1. mercury zinc telluride Hg2ZnTe3 (I4/mmm): r2SCAN+D3(BJ) average volume per atom 26.2 Å3/atom
2. GeH3F2NOS (P-1), at 0.5 GPa: HSE06+D3 (remark: doubtful) harmonic average of the effective mass of holes over crystal directions 3.856 m0
3. Ge4SiC5 (R3m): LDA electronic density of states near the Fermi level (within about 0.2 eV) 0.161 states/eV per atom
4. SrPd5Ge2 (Immm), at 3 GPa: PBEsol average volume per atom 17.0 Å3/atom
5. lutetium sulfide (Pnma), -2% uniaxial strain parallel to [001]: r2SCAN calculated minimum vertical band gap 0.974 eV
6. MnCr2SiSe6 (R3), biaxially strained by +2% in the (0001) plane: MS-PBEl total magnetic moment per atom 1.10 μB per atom
7. titanium niobium nitride Ti3NbN (Pm-3m): r2SCAN bulk modulus B_0 181 GPa
8. Ti2HfVN4 (R3m): PET-OMat-S (machine-learned potential) (remark: without LO-TO splitting) top zone-centre optical mode 574 cm-1
9. L12 TiIr3 (Pm-3m), external pressure of 6 GPa: WC average volume per atom 13.9 Å3/atom; vs lab value: TiIr3 (Pm-3m) at ambient pressure: volume = 14.36 Å³/atom (diffraction)
10. cobalt nickel antimonide CoNi2Sb8 (P-1): HSE06 calculated E_g 0.00 eV
11. hexagonal cadmium selenide, +1.2% uniaxial strain parallel to [1-100]: HSE06 calculated minimum vertical band gap 1.504 eV, harmonic average of the effective mass of holes over crystal directions 0.331 m0, ΔE vs. the undeformed cell 0.600 meV/atom, stress along the uniaxial loading direction (positive for tension) 0.556 GPa; vs lab value: unstrained CdSe (P63mc): hole mass = 0.6 m_e; unstrained CdSe (wurtzite, P63mc): band gap = 1.73 eV
12. cesium thulium oxide CsTmO2 (R-3m): MACE-MPA-0 (machine-learned potential) bulk modulus B_0 81 GPa
13. BaB2O4 (R3c), -2% uniaxial strain along [0001]: r2SCAN lowest zone-centre optic mode frequency (negative when imaginary) 58.93 cm-1, average high-frequency dielectric constant 2.717, static refractive index n(0) averaged over directions 1.648, refractive index difference n_e − n_o -0.117; vs lab value: unstrained BaB2O4 (β, R3c): refractive index = 1.66 (single crystal), size of the birefringence = 0.12 (single crystal, at 532 nm)
14. SrZrO3 (Pnma), +3% biaxial strain in the (100) plane: r2SCAN (remark: doubtful) harmonic average of the effective mass of holes over crystal directions 2.401 m0
15. LiHfRhPb (F-43m): rVV10 harmonic average of the effective mass of holes over crystal directions 0.548 m0, polycrystalline shear modulus in the Voigt-Reuss-Hill approximation 47.42 GPa, E_VRH 124.8 GPa, C11 151.7 GPa, C12 93.70 GPa
16. Ag5F4I (I4/m), +2.25% biaxial strain in the (001) plane: HSE06 calculated E_g 1.73 eV